Benchmark for beta-VTeO4

Volume: lab: 13.41 Å³/atom (diffraction); 12.78 Å³/atom (diffraction) | calculated: r2SCANh 13.48 Å³/atom; HSE 14.19 Å³/atom; r²SCAN 13.52 Å³/atom; PBE+U 13.27 Å³/atom; r2SCAN+U 13.55 Å³/atom